Relaxed structures from a DFT study of interstitial W in MoO3 (Pnma)

They can include metastable forms and reference structures, such as a clean host or a free molecule. Learned potentials proposed many of the starting structures, and made any amorphous part.

A periodic cell (Mo32O96W, charge +4), relaxed in DD-RSH-CAM with forces of up to 0.20 eV/Å left:
129
Lattice="0 7.3568 -7.8071 0 -7.3568 -7.8071 -13.7642 0 0" pbc="T T T"
O -4.004 1.425 -13.941
O -1.145 -0.919 -13.686
O -8.037 0.878 -13.697
O -5.649 -0.862 -13.596
O -12.604 0.912 -13.616
O -9.974 -1.09 -13.496
Mo -8.359 -0.935 -13.389
Mo -4.528 0.252 -12.819
Mo -1.251 -0.925 -12.036
O -3.106 -0.557 -12.027
Mo -1.385 2.756 -12.047
O -5.656 -2.833 -11.773
O -1.024 -2.706 -11.744
O -13.006 -0.934 -11.702
O -8.046 -0.931 -11.707
O -0.845 0.902 -11.738
O -5.506 0.998 -11.651
O -2.989 2.631 -11.744
O -8.048 2.733 -11.703
O -12.882 2.759 -11.716
O -10.763 0.876 -11.635
O -10.766 -2.791 -11.542
Mo -12.381 -2.798 -11.408
Mo -12.373 0.95 -11.398
Mo -5.383 -2.671 -10.06
O -3.764 -2.492 -9.986
O -1.36 -0.916 -9.855
O -1.174 2.752 -9.854
O -1.198 -4.597 -9.817
O -7.718 -2.813 -9.809
O -5.97 -0.93 -9.773
O -7.758 4.594 -9.753
O -3.802 4.616 -9.772
O -9.972 -4.623 -9.686
O -12.636 -2.773 -9.728
O -9.872 -0.945 -9.677
O -12.543 0.911 -9.71
O -7.721 0.908 -9.748
O -3.841 0.883 -9.662
O -9.917 2.729 -9.676
O -12.581 4.597 -9.698
O -5.511 -4.615 -9.621
O -5.915 2.748 -9.63
Mo -5.415 4.573 -9.634
Mo -8.355 -4.612 -9.525
Mo -8.256 -0.956 -9.488
Mo -5.462 0.94 -9.525
Mo -8.301 2.755 -9.488
Mo -1.34 -4.599 -8.162
Mo -1.395 2.756 -8.174
Mo -1.361 6.415 -8.206
O -3.138 -4.618 -8.079
Mo -1.427 -0.899 -8.145
O -5.573 -6.297 -8.039
O -5.594 -3.004 -7.979
O -3.015 2.779 -7.977
O -0.927 -6.404 -7.864
O -0.95 -2.809 -7.854
O -0.92 0.911 -7.851
O -0.89 4.605 -7.855
O -13.015 -4.599 -7.809
O -8.132 -4.597 -7.833
O -8.062 -0.966 -7.788
O -3.022 -0.958 -7.82
O -12.934 -0.934 -7.828
O -5.669 0.862 -7.756
O -12.905 2.752 -7.786
O -8.102 2.762 -7.79
O -5.598 4.628 -7.805
O -12.955 6.448 -7.809
O -8.049 6.441 -7.768
O -2.947 6.472 -7.783
O -10.784 -6.417 -7.674
O -10.794 -2.779 -7.739
O -10.767 0.903 -7.667
O -10.783 4.605 -7.701
W -4.983 -4.69 -7.581
Mo -12.4 -6.441 -7.497
Mo -12.401 -2.745 -7.497
Mo -12.384 0.909 -7.488
Mo -12.395 4.582 -7.49
O -6.137 -4.574 -6.092
O -4.114 -3.245 -6.053
O -1.141 -0.955 -5.973
O -1.271 2.764 -5.958
Mo -5.4 4.5 -6
O -1.324 -4.623 -5.944
O -7.787 0.923 -5.881
Mo -5.375 0.934 -5.919
O -3.757 0.968 -5.916
O -5.914 2.729 -5.949
O -3.776 4.513 -5.877
O -7.656 4.616 -5.88
O -9.913 -4.459 -5.755
O -12.557 -2.764 -5.806
O -7.654 -2.735 -5.839
O -9.942 -0.946 -5.765
O -5.877 -0.94 -5.795
O -12.596 0.905 -5.799
O -12.587 4.611 -5.789
O -9.89 2.833 -5.737
Mo -8.306 -4.679 -5.588
Mo -8.326 -0.88 -5.589
Mo -8.272 2.781 -5.594
Mo -5.654 -2.71 -5.546
Mo -1.425 -0.972 -4.303
Mo -1.398 2.691 -4.28
O -3.054 -1.076 -4.215
O -0.901 -2.783 -3.951
O -0.948 0.885 -3.963
O -5.681 0.97 -3.988
O -3 2.73 -3.962
O -12.909 -0.929 -3.893
O -8.104 -0.908 -3.9
O -12.969 2.76 -3.911
O -8.037 2.763 -3.899
O -5.645 -2.827 -3.844
O -10.781 0.924 -3.797
O -10.741 -2.731 -3.746
Mo -12.357 -2.75 -3.578
Mo -12.395 0.893 -3.6
Mo -5.372 0.792 -2.269
O -3.754 0.632 -2.212
O -1.335 -0.933 -2.084
O -5.976 -0.935 -2
O -7.715 0.952 -1.994
O -12.594 0.928 -1.907
O -9.877 -0.877 -1.827
Mo -8.26 -0.906 -1.656

A periodic cell (Mo32O96W, charge +4), relaxed in DD-RSH-CAM with forces of up to 0.22 eV/Å left:
129
Lattice="0 7.3568 -7.8071 0 -7.3568 -7.8071 -13.7642 0 0" pbc="T T T"
O -4.012 1.415 -13.942
O -1.149 -0.92 -13.686
O -8.035 0.875 -13.705
O -5.644 -0.899 -13.569
O -12.606 0.914 -13.618
O -9.98 -1.093 -13.496
Mo -8.364 -0.935 -13.391
Mo -4.532 0.253 -12.812
Mo -1.254 -0.926 -12.036
O -3.11 -0.552 -12.023
Mo -1.388 2.755 -12.049
O -5.658 -2.831 -11.768
O -2.993 2.628 -11.752
O -1.033 -2.704 -11.743
O -13.007 -0.933 -11.705
O -8.055 -0.93 -11.707
O -0.848 0.901 -11.738
O -5.506 1.001 -11.66
O -8.047 2.732 -11.717
O -12.886 2.76 -11.718
O -10.765 0.879 -11.635
O -10.77 -2.798 -11.54
Mo -12.385 -2.798 -11.41
Mo -12.374 0.953 -11.398
Mo -5.377 -2.666 -10.067
O -3.757 -2.481 -10.004
O -1.359 -0.915 -9.854
O -1.18 2.751 -9.857
O -1.198 -4.598 -9.817
O -7.719 -2.816 -9.812
O -5.974 -0.924 -9.79
O -7.74 4.599 -9.758
O -3.764 4.633 -9.792
O -9.978 -4.624 -9.679
O -12.64 -2.769 -9.729
O -9.879 -0.949 -9.678
O -12.546 0.912 -9.71
O -7.721 0.898 -9.745
O -3.854 0.88 -9.664
O -9.896 2.735 -9.685
O -5.947 2.717 -9.665
O -12.586 4.6 -9.7
Mo -5.377 4.574 -9.689
O -5.482 -4.612 -9.609
Mo -8.36 -4.613 -9.528
Mo -8.261 -0.961 -9.49
Mo -5.475 0.941 -9.479
Mo -8.279 2.758 -9.488
Mo -1.333 -4.598 -8.163
Mo -1.403 2.755 -8.178
Mo -1.361 6.412 -8.209
O -3.137 -4.614 -8.076
Mo -1.433 -0.898 -8.145
O -5.567 -6.282 -8.032
O -5.585 -2.986 -7.999
O -3.024 2.781 -7.984
O -0.931 -6.405 -7.864
O -0.953 -2.808 -7.853
O -0.929 0.913 -7.851
O -0.893 4.603 -7.86
O -13.015 -4.598 -7.813
O -8.128 -4.591 -7.836
O -8.064 -0.971 -7.791
O -3.029 -0.956 -7.826
O -12.937 -0.931 -7.828
O -5.674 0.857 -7.752
O -12.911 2.751 -7.79
O -8.087 2.764 -7.791
O -5.586 4.618 -7.783
O -12.962 6.445 -7.807
O -8.048 6.439 -7.765
O -2.947 6.462 -7.78
O -10.786 -6.423 -7.676
O -10.795 -2.774 -7.737
O -10.77 0.905 -7.665
O -10.789 4.605 -7.703
W -4.973 -4.666 -7.587
Mo -12.401 -6.444 -7.499
Mo -12.401 -2.74 -7.499
Mo -12.387 0.911 -7.489
Mo -12.4 4.579 -7.491
O -6.138 -4.557 -6.11
O -4.114 -3.24 -6.076
O -1.151 -0.955 -5.974
O -1.283 2.768 -5.96
Mo -5.406 4.488 -6.044
O -1.323 -4.627 -5.946
O -7.787 0.927 -5.875
Mo -5.335 0.924 -5.853
O -3.72 0.96 -5.894
O -5.946 2.75 -5.89
O -3.783 4.479 -5.868
O -7.658 4.622 -5.879
O -9.917 -4.46 -5.761
O -12.56 -2.765 -5.808
O -7.657 -2.731 -5.838
O -9.938 -0.938 -5.76
O -5.885 -0.943 -5.803
O -12.602 0.909 -5.8
O -12.592 4.608 -5.789
O -9.882 2.833 -5.749
Mo -8.309 -4.684 -5.599
Mo -5.656 -2.708 -5.558
Mo -8.322 -0.872 -5.588
Mo -8.264 2.78 -5.588
Mo -1.431 -0.973 -4.304
Mo -1.401 2.692 -4.282
O -3.061 -1.074 -4.212
O -0.909 -2.783 -3.954
O -0.953 0.885 -3.969
O -5.669 0.973 -3.95
O -3.002 2.731 -3.951
O -5.633 -2.837 -3.866
O -12.914 -0.929 -3.898
O -8.093 -0.904 -3.899
O -12.981 2.76 -3.909
O -8.045 2.763 -3.889
O -10.789 0.93 -3.796
O -10.743 -2.732 -3.747
Mo -12.359 -2.75 -3.58
Mo -12.402 0.892 -3.602
O -3.731 0.623 -2.188
Mo -5.35 0.783 -2.229
O -1.336 -0.932 -2.087
O -5.967 -0.923 -1.966
O -7.715 0.955 -1.988
O -12.603 0.923 -1.908
O -9.868 -0.884 -1.833
Mo -8.251 -0.907 -1.655

A periodic cell (Mo32O96W, charge +1, net moment 1 μB), relaxed in DD-RSH-CAM with forces of up to 0.27 eV/Å left:
129
Lattice="0 7.3568 -7.8071 0 -7.3568 -7.8071 -13.7642 0 0" pbc="T T T"
O -5.954 -0.98 -13.742
O -1.231 -0.929 -13.731
Mo -5.298 0.865 -13.692
O -12.62 0.935 -13.587
O -7.727 0.935 -13.63
O -3.685 0.909 -13.639
O -9.876 -0.895 -13.522
Mo -8.255 -0.91 -13.341
Mo -1.406 -0.922 -12.041
Mo -1.41 2.759 -12.024
O -5.678 -2.768 -11.802
O -3.027 -0.916 -11.837
O -3.024 2.759 -11.762
O -0.911 -2.764 -11.724
O -12.911 -0.924 -11.69
O -5.611 0.851 -11.732
O -0.905 0.918 -11.728
O -12.929 2.759 -11.687
O -10.796 -2.807 -11.555
O -8.048 -0.918 -11.638
O -10.787 0.942 -11.593
O -8.189 2.759 -11.63
Mo -12.42 -2.761 -11.369
Mo -12.407 0.921 -11.382
Mo -5.4 -2.634 -10.135
O -3.775 -2.651 -10.006
Mo -5.422 0.954 -10.001
Mo -5.422 4.564 -10.001
Mo -8.242 -4.598 -9.882
O -3.806 0.956 -9.855
O -3.806 4.562 -9.855
O -1.342 -4.598 -9.767
O -5.951 -0.888 -9.78
O -1.244 -0.923 -9.82
O -7.801 0.93 -9.752
O -5.986 2.759 -9.825
O -1.201 2.759 -9.83
O -7.801 4.588 -9.752
O -5.824 -4.598 -9.721
O -12.627 -2.762 -9.681
O -7.668 -2.776 -9.737
O -12.588 0.912 -9.692
O -12.588 4.606 -9.692
O -9.886 -0.977 -9.648
O -9.957 2.759 -9.624
O -9.822 -4.598 -9.525
Mo -8.269 -0.92 -9.46
Mo -8.339 2.759 -9.504
Mo -1.55 -4.598 -8.096
Mo -1.433 -0.916 -8.132
Mo -1.399 2.759 -8.142
Mo -1.433 6.434 -8.132
O -5.458 -6.425 -7.939
O -3.22 -4.598 -7.916
O -5.458 -2.77 -7.939
O -3.054 -0.877 -7.922
O -5.682 0.964 -7.946
O -3.021 2.759 -7.947
O -5.682 4.554 -7.945
O -3.054 6.394 -7.922
O -1.006 -6.415 -7.808
O -12.999 -4.598 -7.797
O -7.601 -4.598 -7.757
O -1.006 -2.781 -7.808
O -12.957 -0.938 -7.779
O -8.076 -0.943 -7.77
O -0.9 0.921 -7.827
O -12.9 2.759 -7.778
O -8.123 2.759 -7.776
O -0.9 4.597 -7.828
O -12.957 6.456 -7.779
O -8.076 6.461 -7.77
O -10.832 -6.419 -7.681
W -5.778 -4.598 -7.671
O -10.832 -2.777 -7.681
O -10.802 0.871 -7.693
O -10.802 4.647 -7.693
Mo -12.448 -6.42 -7.474
Mo -12.448 -2.776 -7.474
Mo -12.42 0.906 -7.472
Mo -12.42 4.611 -7.472
Mo -5.514 0.936 -6.221
Mo -5.514 4.582 -6.221
O -3.899 0.97 -6
O -3.899 4.548 -6
O -9.861 -4.598 -5.884
O -1.297 -4.598 -5.918
Mo -5.298 -2.704 -5.885
O -5.954 -0.859 -5.935
O -1.231 -0.91 -5.923
O -7.774 0.878 -5.851
O -6.057 2.759 -5.904
O -1.232 2.759 -5.936
O -7.774 4.639 -5.851
O -12.62 -2.774 -5.78
O -7.727 -2.774 -5.823
O -3.686 -2.748 -5.832
O -12.587 0.916 -5.78
O -9.985 2.759 -5.803
Mo -8.368 2.759 -5.799
O -12.587 4.602 -5.78
O -5.998 -4.598 -5.678
O -9.875 -0.944 -5.715
Mo -8.271 -4.598 -5.536
Mo -8.255 -0.929 -5.533
Mo -1.414 2.759 -4.252
Mo -1.406 -0.917 -4.234
O -3.027 -0.923 -4.03
O -5.678 0.929 -3.994
O -3.034 2.759 -4.038
O -0.906 -2.757 -3.921
O -5.611 -2.69 -3.925
O -12.911 -0.915 -3.882
O -0.911 0.925 -3.917
O -12.95 2.759 -3.869
O -10.787 -2.781 -3.786
O -8.048 -0.921 -3.83
O -8.156 2.759 -3.82
O -10.796 0.968 -3.748
Mo -12.407 -2.76 -3.575
Mo -12.42 0.922 -3.561
Mo -5.4 0.794 -2.328
O -3.775 0.811 -2.199
O -5.952 -0.951 -1.972
O -1.244 -0.916 -2.013
O -12.627 0.923 -1.874
O -7.668 0.937 -1.93
O -9.886 -0.862 -1.841
Mo -8.269 -0.919 -1.653

A periodic cell (Mo32O96W), relaxed in DD-RSH-CAM with forces of up to 0.39 eV/Å left:
129
Lattice="0 7.3568 -7.8071 0 -7.3568 -7.8071 -13.7642 0 0" pbc="T T T"
O -5.937 -0.972 -13.751
O -1.237 -0.929 -13.728
Mo -5.294 0.882 -13.693
O -12.62 0.934 -13.589
O -3.68 0.93 -13.627
O -7.723 0.951 -13.593
O -9.878 -0.905 -13.535
Mo -8.252 -0.917 -13.374
Mo -1.412 -0.923 -12.037
Mo -1.409 2.759 -12.02
O -5.662 -2.776 -11.797
O -3.031 -0.917 -11.829
O -3.021 2.759 -11.755
O -0.916 -2.764 -11.722
O -12.916 -0.924 -11.691
O -8.041 -0.925 -11.653
O -5.616 0.855 -11.728
O -0.908 0.917 -11.726
O -12.932 2.759 -11.686
O -10.797 -2.798 -11.561
O -10.791 0.938 -11.594
O -8.224 2.759 -11.601
Mo -12.416 -2.761 -11.373
Mo -12.408 0.919 -11.382
Mo -5.401 -2.643 -10.129
Mo -8.226 -4.598 -9.956
O -3.772 -2.673 -9.983
Mo -5.444 0.954 -9.998
Mo -5.444 4.564 -9.998
O -1.326 -4.598 -9.774
O -7.637 -2.787 -9.758
O -5.926 -0.899 -9.771
O -1.244 -0.923 -9.819
O -3.824 0.964 -9.846
O -5.998 2.759 -9.826
O -1.2 2.759 -9.826
O -3.824 4.553 -9.846
O -5.826 -4.598 -9.692
O -12.626 -2.761 -9.683
O -9.883 -0.969 -9.659
O -12.592 0.911 -9.691
O -7.775 0.888 -9.702
O -12.592 4.607 -9.691
O -7.776 4.63 -9.702
O -9.81 -4.598 -9.591
O -10.005 2.759 -9.601
Mo -8.385 2.759 -9.568
Mo -8.261 -0.921 -9.479
Mo -1.535 -4.598 -8.101
Mo -1.434 -0.917 -8.13
Mo -1.402 2.759 -8.137
Mo -1.434 6.435 -8.129
O -5.46 -6.405 -7.931
O -3.196 -4.598 -7.919
O -5.46 -2.791 -7.931
O -3.054 -0.883 -7.921
O -5.673 0.969 -7.934
O -3.022 2.759 -7.944
O -5.673 4.549 -7.934
O -3.054 6.4 -7.921
O -0.999 -6.419 -7.807
O -12.993 -4.598 -7.797
O -0.999 -2.777 -7.807
O -8.072 -0.989 -7.766
O -12.957 -0.937 -7.779
O -0.905 0.92 -7.824
O -12.899 2.759 -7.778
O -8.152 2.759 -7.765
O -0.905 4.598 -7.824
O -12.957 6.455 -7.779
O -8.072 6.507 -7.766
O -10.828 -6.415 -7.685
O -7.63 -4.598 -7.719
O -10.828 -2.781 -7.685
O -10.804 0.86 -7.688
O -10.804 4.657 -7.688
W -5.84 -4.598 -7.639
Mo -12.442 -6.422 -7.477
Mo -12.442 -2.774 -7.477
Mo -12.419 0.906 -7.472
Mo -12.419 4.611 -7.472
Mo -5.509 0.931 -6.213
Mo -5.509 4.587 -6.213
O -3.889 0.965 -5.994
O -3.889 4.553 -5.994
O -9.889 -4.598 -5.859
O -1.295 -4.598 -5.916
Mo -5.294 -2.721 -5.886
O -5.937 -0.867 -5.944
O -1.237 -0.911 -5.92
O -7.76 0.873 -5.858
Mo -8.356 2.759 -5.921
O -6.04 2.759 -5.904
O -1.232 2.759 -5.934
O -7.76 4.645 -5.858
O -12.62 -2.773 -5.782
O -7.723 -2.79 -5.785
O -3.68 -2.769 -5.82
O -12.593 0.916 -5.779
O -9.976 2.759 -5.818
O -12.593 4.602 -5.779
O -9.878 -0.934 -5.728
O -6.04 -4.598 -5.647
Mo -8.252 -0.922 -5.566
Mo -8.294 -4.598 -5.519
Mo -1.412 -0.916 -4.23
Mo -1.417 2.759 -4.247
O -3.031 -0.922 -4.021
O -5.662 0.937 -3.99
O -3.035 2.759 -4.037
O -0.908 -2.756 -3.919
O -5.616 -2.694 -3.921
O -12.916 -0.916 -3.883
O -0.916 0.925 -3.915
O -12.948 2.759 -3.871
O -8.153 2.759 -3.887
O -10.791 -2.778 -3.787
O -8.041 -0.914 -3.846
O -10.797 0.959 -3.754
Mo -12.408 -2.758 -3.575
Mo -12.416 0.922 -3.566
Mo -5.401 0.804 -2.322
O -3.772 0.834 -2.176
O -5.926 -0.941 -1.964
O -1.244 -0.916 -2.012
O -7.637 0.948 -1.951
O -9.883 -0.87 -1.852
O -12.626 0.922 -1.876
Mo -8.261 -0.918 -1.671

A periodic cell (Mo32O96W, charge +5, atomic moments summing to 0.9 μB), relaxed in r2SCAN+rVV10 with forces of up to 0.26 eV/Å left:
129
Lattice="0 7.3568 -7.8071 0 -7.3568 -7.8071 -13.7642 0 0" pbc="T T T"
O -3.944 1.44 -13.985
O -1.169 -0.909 -13.699
O -8.063 0.886 -13.712
O -5.659 -0.853 -13.594
O -12.572 0.904 -13.606
O -10.068 -1.08 -13.493
Mo -8.417 -0.938 -13.412
Mo -4.516 0.297 -12.807
Mo -1.221 -0.929 -12.003
O -3.154 -0.563 -11.997
Mo -1.433 2.75 -12.018
O -5.678 -2.834 -11.778
O -1.062 -2.729 -11.725
O -12.967 -0.938 -11.719
O -8.071 -0.929 -11.695
O -0.862 0.918 -11.705
O -5.555 1.062 -11.653
O -3.08 2.6 -11.742
O -8.096 2.746 -11.696
O -12.833 2.764 -11.74
O -10.643 0.896 -11.627
O -10.644 -2.812 -11.532
Mo -12.295 -2.817 -11.437
Mo -12.29 0.961 -11.43
Mo -5.351 -2.665 -10.029
O -3.701 -2.496 -10.015
O -1.362 -0.915 -9.856
O -1.161 -4.603 -9.845
O -7.76 -2.804 -9.82
O -5.953 -0.911 -9.791
O -7.763 0.913 -9.768
O -1.195 2.757 -9.847
O -7.79 4.598 -9.773
O -3.737 4.633 -9.786
O -10.065 -4.631 -9.656
O -12.592 -2.775 -9.724
O -9.988 -0.938 -9.67
O -12.509 0.912 -9.711
O -3.787 0.869 -9.669
O -10.024 2.737 -9.658
O -5.909 2.763 -9.663
O -12.553 4.598 -9.691
O -5.498 -4.623 -9.61
Mo -5.381 4.577 -9.621
Mo -8.412 -4.61 -9.54
Mo -8.336 -0.954 -9.519
Mo -5.439 0.938 -9.541
Mo -8.373 2.759 -9.517
Mo -1.305 -4.599 -8.151
Mo -1.419 6.41 -8.16
O -3.161 -4.598 -8.146
Mo -1.47 -0.899 -8.11
Mo -1.452 2.759 -8.137
O -5.576 -6.349 -8.039
O -5.585 -2.97 -7.973
O -3.113 2.786 -7.971
O -0.947 -6.419 -7.836
O -12.964 -4.602 -7.824
O -8.138 -4.588 -7.816
O -0.952 -2.794 -7.834
O -8.094 -0.961 -7.785
O -3.108 -0.97 -7.819
O -12.877 -0.926 -7.85
O -5.687 0.867 -7.765
O -0.956 0.912 -7.823
O -12.864 2.75 -7.812
O -8.118 2.767 -7.783
O -0.923 4.602 -7.814
O -5.593 4.661 -7.797
O -12.904 6.438 -7.825
O -8.08 6.442 -7.767
O -3.054 6.466 -7.78
O -10.665 -6.436 -7.651
O -10.67 -2.761 -7.726
O -10.651 0.913 -7.658
O -10.673 4.596 -7.696
W -4.96 -4.702 -7.578
Mo -12.318 -6.46 -7.522
Mo -12.315 -2.734 -7.526
Mo -12.305 0.914 -7.514
Mo -12.321 4.577 -7.518
O -6.125 -4.598 -6.07
O -4.046 -3.246 -6.055
O -1.342 -4.626 -5.951
O -1.147 -0.96 -5.971
O -1.28 2.752 -5.952
O -7.682 -2.733 -5.859
O -7.816 0.926 -5.9
Mo -5.347 0.928 -5.898
O -3.698 0.967 -5.922
O -5.901 2.738 -5.926
Mo -5.367 4.525 -5.949
O -3.713 4.506 -5.862
O -7.7 4.615 -5.899
O -10.023 -4.466 -5.752
O -12.52 -2.761 -5.803
O -10.039 -0.943 -5.75
O -5.848 -0.933 -5.824
O -12.559 0.908 -5.793
O -12.552 4.608 -5.78
O -10.001 2.822 -5.735
Mo -8.376 -4.663 -5.618
Mo -5.628 -2.737 -5.558
Mo -8.389 -0.882 -5.615
Mo -8.348 2.786 -5.62
Mo -1.479 -0.983 -4.272
O -3.146 -1.089 -4.227
Mo -1.446 2.679 -4.241
O -5.688 0.985 -3.994
O -3.091 2.713 -3.951
O -0.931 -2.788 -3.923
O -12.864 -0.931 -3.915
O -8.119 -0.907 -3.89
O -0.977 0.872 -3.934
O -12.916 2.749 -3.93
O -8.074 2.761 -3.89
O -5.642 -2.846 -3.835
O -10.666 0.915 -3.79
O -10.629 -2.728 -3.736
Mo -12.282 -2.747 -3.603
Mo -12.316 0.887 -3.624
O -3.682 0.63 -2.221
Mo -5.332 0.78 -2.243
O -1.344 -0.944 -2.072
O -5.958 -0.956 -2.009
O -7.754 0.946 -2.006
O -12.554 0.922 -1.894
O -9.993 -0.883 -1.82
Mo -8.34 -0.905 -1.688

A periodic cell (Mo32O96W, charge +3, atomic moments summing to 0.9 μB), relaxed in r2SCAN+rVV10 with forces of up to 0.17 eV/Å left:
129
Lattice="0 7.3568 -7.8071 0 -7.3568 -7.8071 -13.7642 0 0" pbc="T T T"
Mo -5.434 0.939 -13.962
O -3.777 0.854 -13.781
O -7.806 0.946 -13.657
O -1.472 -1.138 -13.588
O -9.996 -0.919 -13.553
O -6.019 -0.904 -13.641
O -12.4 0.967 -13.56
Mo -8.339 -0.873 -13.37
Mo -1.508 2.702 -11.851
O -5.631 -2.739 -11.766
O -5.608 0.942 -11.773
O -0.914 0.879 -11.797
O -3.157 2.727 -11.834
O -12.805 -0.937 -11.713
O -8.114 -0.913 -11.651
O -12.827 2.751 -11.678
O -10.619 -2.772 -11.598
O -0.922 -2.793 -11.578
O -3.127 -0.855 -11.564
O -10.571 0.911 -11.56
O -8.061 2.797 -11.646
Mo -1.472 -0.892 -11.537
Mo -12.222 0.915 -11.543
Mo -12.268 -2.776 -11.441
Mo -5.472 4.613 -10.119
Mo -5.406 -2.746 -10.037
Mo -5.437 0.952 -10.045
O -3.749 -2.787 -9.862
O -1.248 2.737 -9.885
O -3.815 4.574 -9.909
O -1.28 -4.882 -9.785
O -7.755 -2.749 -9.766
O -1.14 -0.865 -9.756
O -7.779 0.933 -9.774
O -3.787 1.057 -9.785
O -6.001 2.793 -9.754
O -9.956 -4.597 -9.661
O -5.92 -4.601 -9.747
O -12.503 -2.777 -9.7
O -5.919 -0.895 -9.745
O -12.527 0.898 -9.733
O -9.961 2.782 -9.68
O -7.764 4.63 -9.749
O -12.537 4.664 -9.737
O -9.962 -0.942 -9.628
Mo -8.301 -4.585 -9.463
Mo -8.304 -0.916 -9.462
Mo -8.309 2.776 -9.466
Mo -1.215 2.75 -8.122
O -3.066 6.416 -8.002
O -5.624 -6.453 -7.881
O -0.976 -2.763 -7.879
O -5.658 -2.743 -7.896
O -3.163 -0.918 -7.93
Mo -1.513 -0.905 -7.893
Mo -12.191 0.907 -7.869
O -5.697 0.972 -7.86
O -0.968 0.959 -7.869
O -12.924 2.782 -7.871
O -0.765 4.679 -7.876
O -0.981 -6.491 -7.824
O -12.818 -4.648 -7.844
O -3.194 -4.534 -7.827
O -12.774 -0.929 -7.792
O -10.546 0.956 -7.824
O -5.629 4.619 -7.82
O -12.528 6.531 -7.772
O -8.099 -4.586 -7.735
Mo -1.547 -4.512 -7.708
O -10.596 -2.775 -7.671
O -8.077 -0.897 -7.738
O -8.112 2.781 -7.732
O -2.828 3.352 -7.749
O -10.619 4.477 -7.702
O -8.08 6.46 -7.731
O -10.455 -6.279 -7.648
Mo -12.249 -2.762 -7.568
Mo -12.263 4.678 -7.55
Mo -12.1 -6.382 -7.477
Mo -2.334 5.303 -7.01
Mo -5.423 -2.75 -6.176
Mo -5.416 0.922 -6.155
Mo -5.6 4.618 -6.112
O -3.763 -2.767 -6.014
O -1.205 -0.898 -6.002
O -3.75 0.982 -6.049
O -5.938 -4.591 -5.875
O -1.246 -4.63 -5.931
O -7.77 -2.736 -5.882
O -5.923 -0.898 -5.863
O -7.784 0.936 -5.856
O -12.433 0.969 -5.923
O -1.13 2.807 -5.89
O -7.721 4.613 -5.87
O -3.8 4.775 -5.88
O -12.539 -2.817 -5.833
O -9.982 -0.902 -5.758
O -5.945 2.8 -5.83
O -12.526 4.582 -5.817
O -9.985 -4.55 -5.674
O -9.999 2.75 -5.713
Mo -8.326 -4.56 -5.554
Mo -8.325 -0.913 -5.57
Mo -8.341 2.745 -5.567
Mo -1.568 -1.053 -4.239
O -3.22 -1.021 -4.179
Mo -12.224 0.9 -4.16
Mo -1.459 2.837 -4.176
O -0.987 -2.8 -4.065
O -3.118 2.847 -4.089
O -5.664 -2.749 -4.028
O -12.835 -0.911 -4.011
O -5.604 0.945 -3.98
O -10.601 0.896 -3.86
O -12.83 2.702 -3.873
O -8.088 2.783 -3.852
O -10.627 -2.731 -3.79
O -8.109 -0.911 -3.845
O -0.984 0.886 -3.842
Mo -12.278 -2.758 -3.666
Mo -5.381 0.934 -2.258
O -1.276 -0.968 -2.218
O -3.705 0.908 -2.096
O -5.933 -0.902 -1.965
O -12.706 0.783 -1.956
O -7.751 0.936 -1.973
O -9.974 -0.868 -1.801
W -0.722 0.679 -1.795
Mo -8.316 -0.886 -1.651
